| compound | space group | functional | result | observed |
|---|---|---|---|---|
| Li1 Na1 O1 | P-43m | r2SCAN | formation energy -1.57 eV per atom | - |
| Ga1 Pd1 Tm1 | Pnma | PBE | volume 19.3 Å³ per atom | - |
| Na2SrCo(PO4)2 | P21/c | r2SCAN+U | density 3.89 g/cm³; energy above competing phases -10 meV/atom | - |
| thortveitite-type manganous pyrophosphate | - | r2SCAN+U | magnetic moment 0.00 μB per atom | - |
| As1 Be1 Li1 | P4/nmm | diffusion Monte Carlo on cohesion (with LDA's fixed nodes, against r2SCAN) | correction by diffusion Monte Carlo to the cohesive energy -0.16 eV per atom | - |
| He1 O2 Si1 | Ima2 | an optimally tuned hybrid (PBE-based) | calculated excess of the least direct gap over the band gap, by the optimally tuned hybrid 0.00 eV; tuned share of exact exchange at short range 39.7 %; spread of the Wannier function that it's tuned on 1.14 Å² | - |
| Cr1 Cu1 F5 | C2/c | r2SCAN | largest atomic moment 2.33 μB; magnetisation 0.00 T; lead of parallel spins over the best other order -29.6 meV per magnetic atom | - |
| K1 O2 Tl1 | R-3m | AFQMC on the volume (against r2SCAN+rVV10) | correction by AFQMC to the volume 0.5 % | - |
| F3 O4 Rb1 Ru2 | Cm | r2SCAN+rVV10 | volume 14.0 Å³ per atom | - |
| TlSr2MnO5 | Ima2 | a study of an altermagnet's splitting in HSE06 (with r2SCAN+U's k-mesh correction) | mean altermagnetic splitting in HSE06 0.027 eV | - |
| Cs1 N2 Ta1 | I-42d | HSEsol | calculated least direct gap 3.32 eV; density 6.89 g/cm³; energy above competing phases -184 meV/atom | Cs1 N2 Ta1 (Fd-3m): band gap 2.2 eV (powder, diffuse reflectance) |
| Mo1 O6 Sb2 | P-1 | DD-r2SCANH with spin-orbit coupling | excess of the least direct gap over the band gap by DD-r2SCANH 0.00 eV | - |